crystal	symmetry	case	theory	remark	result	experiment
Ni₂CoFeB₄	Pm, No. 6	-3.6% uniaxial strain along [100]	DFT (PBE)	-	average volume per atom 8 Å³ per atom	-
Ni₂LuGe₂	I4/mmm, No. 139	-	WC	doubtful: it includes the strain energy of another functional's geometry	formation energy per atom -0.7 eV atom⁻¹	-
TiNb₃O₈	C2/m, No. 12	-	DFT (PBE)	-	min. Ti–1NN distance 2.021 angstrom; d_max from Ti to its first coordination shell 2.030 angstrom	-
Ag2CuIn	P3m1	-	DFT (PBEsol)	-	density of states within about 0.4 eV of the Fermi energy 0.300 states/eV per atom	-
MgSnN2	R3m	-	DFT (PBE)	-	incompressibility 114 GPa	-
Al₂GaSb₃	P3m1, No. 156	-	DFT (PBE)	-	crystallographic density D_x 4.485 g/cm3; average nearest-neighbor distance 2.695 angstrom; lattice constant a 4.404 angstrom; c-axis length 10.78 angstrom; Sb-site bond length averaged over the 4 nearest neighbours 2.696 angstrom	-
MoZrN₂	P6̄m2, No. 187	-	PW91	doubtful: it includes the strain energy of another functional's geometry	formation energy per atom -1.2 eV atom⁻¹	-
In3AlN4	Pm	+2% uniaxial strain along [100], other dimensions held	PBE0@PBE	-	calculated minimum direct band gap 1.826 eV	-
W4Se5Te3	P3m1	-1% uniaxial strain along [1-100]	PBE+D3(BJ)	doubtful	conduction-band effective mass 0.44 m_e	-
rock-salt lead monotelluride	-	-1.2% uniaxial strain along [001]	DFT (PBEsol)	-	strain energy per atom 2.081 meV/atom; uniaxial normal stress (compression negative) -1.647 GPa	-
Mo₂W₂ZrHf	Imm2, No. 44	+2.25% biaxial strain in the (001) plane	PBE+SOC	-	density of states within about 0.2 eV of the Fermi energy 0.513 states/eV per atom	-
ZrHfN₂	Pmma, No. 51	-3.6% biaxial strain in the (010) plane	r2SCAN meta-GGA	-	average volume per atom 11 Å³ per atom	-
VSSe	P3m1, No. 156	+2% biaxial strain in the (0001) plane	vdW-DF-cx	-	magnetization M 0.3 Bohr magnetons per atom	-
Ba2F2ClI	P4mm	+1% uniaxial strain along [110], other dimensions held	r2SCAN meta-GGA	-	calculated bandgap 5.0 eV	-
Nb₅Ta₃N₈	Pm, No. 6	at 8 GPa	DFT (PBEsol)	-	average volume per atom 10 Å³ per atom	-
Ti6Ni16Ge7	Fm-3m	-	DFT (PBE)	-	lattice constant a 11.38 angstrom	a = 11.421 Å (Mg6Cu16Si7 type)
indium(II) selenide (InSe)	-	two-dimensional (2D) nanosheet	HSE06@PBE	-	E_vac − E_CBM 4.3 eV	-
Lu3NbO7	Cmmm	-	DFT-LDA	-	calculated bandgap 2.5 eV	Lu3NbO7 (alloy, Fm-3m): band gap = 3.8 eV (absorption edge in optical transmission)
AlInScN₃	C2/m, No. 12	-	DFT-LDA	-	min. N–1NN distance 2.022 angstrom; d_max from N to its first coordination shell 2.358 angstrom	-
Ni₄ZrSrP₄	C2/m, No. 12	-1.5% biaxial strain in the (100) plane	optB86b-vdW	-	density of states within about 0.2 eV of the Fermi energy 0.315 states/eV per atom	-
PbSi₅C₆	P3m1, No. 156	-	DFT (PBEsol)	-	elastic stiffness constant C44 116.3 GPa	-
tantalum disulphide (TaS₂)	-	two-dimensional (2D) nanosheet	r2SCAN meta-GGA	-	density of states within about 0.2 eV of the Fermi energy 0.512 states/eV per atom; mean in-plane stiffness (2D Young's modulus) 96.70 N/m	-
lead hafnium oxide (PbHfO₃)	Amm2, No. 38	+1.2% biaxial strain in the (100) plane	DFT (PBEsol)	-	conduction-band effective mass 0.34 m_e	-
GaNaSeTe	R3m, No. 160	-	rev-vdW-DF2	-	formation energy per atom -0.1 eV atom⁻¹	-
HT-clinoenstatite magnesium metasilicate	-	-	DFT (PBEsol)	-	lattice constant a 10.09 angstrom; length of lattice vector b 8.729 angstrom; c-axis length 5.321 angstrom; crystallographic density D_x 3.080 g/cm3; average nearest-neighbor distance 1.703 angstrom; conventional unit cell angle β 112.5 °	MgSiO3 (enstatite, Pbca): density = 3.18 g/cm³
HfZrSr₂O₆	I4/m, No. 87	-	DFT (PBE)	-	average volume per atom 14 Å³ per atom	-
BiFeNb	F4̄3m, No. 216	on the lattice of NbFeSb	r2SCAN meta-GGA	-	magnetization M 0.0 Bohr magnetons per atom	-
CoWGe	P3₁12, No. 151	-	MACE-MPA-0 (machine-learned potential)	without LO-TO splitting	maximum zone-center phonon frequency (no LO-TO splitting) 221 1/cm	-
Zr₅TaC₄Si₂	P3̄m1, No. 164	-	DFT-LDA	-	density of states within about 0.4 eV of the Fermi energy 0.282 states/eV per atom	-
elemental iron (Fe)	Im3̄m, No. 229	+1.6% biaxial strain in the (001) plane	WC	-	magnetization M 2.0 Bohr magnetons per atom	unstrained Fe (Im-3m): saturation moment per atom = 2.22 μB (bulk)
SnY₂SrO₆	R32, No. 155	-	SevenNet-l3i5+D3(BJ) (machine-learned potential)	without LO-TO splitting	maximum zone-center phonon frequency (no LO-TO splitting) 657 1/cm	-
fcc copper	-	-	DFT (PBE)	-	average volume per atom 12 Å³ per atom	volume = 11.50 Å³/atom (diffraction)